First-principles data

Zr3AlN in Cmcm, Sc substituting for Zr (15-fold site), 1 in 18 by HSE06 hybrid DFT -> substitutional energy 0.16 eV
Pd3In in P63/mmc, (0001) surface, 20.4 Å film by HISS (remark: doubtful: it includes the strain energy of another functional's geometry) -> surface energy γ 1.23 J/m2
LiLaGe2 in Pnma, (001) surface, 10.8 Å film by DFT (PBEsol) -> N(E) within ~0.2 eV of EF 0.276 states/eV per atom
Hf3S4Se2 in P31m, S_Se^0, 27-atom cell, chemical potentials of the pure elements by rVV10 -> defect formation energy -0.63 eV
Sr5AgZn4 in P4/mmm, (110) slab, film 8.1 angstroms in thickness by HSE06 hybrid DFT -> N(E) within ~0.2 eV of EF 0.740 states/eV per atom
AuCu3 in P6_3/mmc, Ag_Cu, 1 of 18 replaced by r2SCAN meta-GGA -> N(E) within ~0.4 eV of EF 0.310 states/eV per atom
RbK2I3 in Immm by r2SCAN meta-GGA -> a-axis length 5.082 Å, b-axis lattice constant 7.212 Å, c lattice constant 15.28 Å
ZrCuGe in I4/mmm by HSE06 hybrid DFT -> N(E) within ~0.4 eV of EF 0.246 states/eV per atom
KBaTa2O6 in I4/mmm by r2SCAN meta-GGA -> N(E) within ~0.4 eV of EF 0.174 states/eV per atom
Ni2ZrGe2 in P4/nmm, (100) slab, film 7.6 angstroms in thickness by HSE06 hybrid DFT (remark: doubtful: it includes the strain energy of another functional's geometry) -> surface energy γ 1.63 J/m2
CeCu2Si2, film with its surfaces parallel to the (100) planes, thickness: approx. 8 Å by PBEsol+SOC -> vacuum work function 3.97 eV
Pt4CuAl3 in Fmmm, (100) slab, film 9.9 angstroms in thickness by HSE06 hybrid DFT (remark: doubtful) -> N(E) within ~0.2 eV of EF 0.311 states/eV per atom
Cr4AlB6 MAB phase, In_Al, 1 of 4 replaced by r2SCAN meta-GGA -> a-axis length 2.939 Å, b-axis lattice constant 21.51 Å, c lattice constant 2.927 Å, average distance from the dopant site to its 2 nearest neighbors 2.350 Å, per-atom volume change ΔV/V0 1.890 %
B-vanadium(V) oxide in C2/c, C_O (site 1 of 3), dopant: C, 10% by PBEsol+SOC -> total magnetic moment per cell 1.925 Bohr magnetons, largest on-site spin moment 0.583 Bohr magnetons, maximum absolute local orbital moment 0.002 Bohr magnetons
AuInTe2, v_Au^0 in a sheet, 32-atom simulation cell by r2SCAN+D3(BJ) -> ionisation energy 5.49 eV
AuRhGeSeS3 in C2/m by HSE06 hybrid DFT -> mass per unit volume 6.826 g/cc, average nearest-neighbor distance ⟨dNN⟩ 2.392 Å, a-axis length 12.41 Å, b-axis lattice constant 7.262 Å, c lattice constant 7.274 Å, angle β between the conventional lattice vectors a and c 125.6 degrees
Co5Al6 in C2/m, Ga_Al (12-fold site), 1 of 18 replaced by r2SCAN meta-GGA -> N(E) within ~0.4 eV of EF 0.397 states/eV per atom
Sr2In2O5 in C2/m, (100) slab, film 4.8 angstroms in thickness by HSE06+BSE -> electron–hole binding energy of the lowest direct excitonic state 1.114 eV, lowest optically allowed excitonic transition energy 1.709 eV
shandite Co3Sn2Se2 in R-3m, v_Co^0, 28-atom simulation cell by HSE06 hybrid DFT (remark: doubtful) -> total magnetic moment per cell 14.98 Bohr magnetons
ReSSe in I-4m2, neutral S-on-Se antisite, 24-atom cell by HSE06 hybrid DFT -> calculated maximum gap around the Fermi energy 1.050 eV, calculated energy of the lowest unoccupied state relative to the highest occupied state 1.050 eV; vs observed: undoped ReSSe (alloy, P-1): optical gap 1.39 eV (exciton peak in optical absorption)
Co2Pd3Ni3 in Cm, Pt_Pd (next to 2 Co, 5 Ni and 5 Pd), 1 of 9 replaced by r2SCAN+rVV10 -> N(E) within ~0.4 eV of EF 0.988 states/eV per atom, spin polarization near EF -70.76 %, total magnetic moment per cell 21.89 Bohr magnetons, largest on-site spin moment 2.163 Bohr magnetons
CsReCl6, (11-20) film, about 14 Å thick (on the ordered crystal's own axes) by HSE06 hybrid DFT (remark: doubtful) -> calculated band-gap energy 0.97 eV
Zr2Ni2Li in P4/mbm by HSE06 hybrid DFT (remark: doubtful: it includes the strain energy of another functional's geometry) -> ΔEf -0.25 eV per atom
CuInSn2 in P4/mmm, Ga_In, dopant: Ga, 25% by r2SCAN meta-GGA (remark: doubtful: the k-mesh, or the interpolation on it, may be too coarse) -> N(E) within ~0.4 eV of EF 0.391 states/eV per atom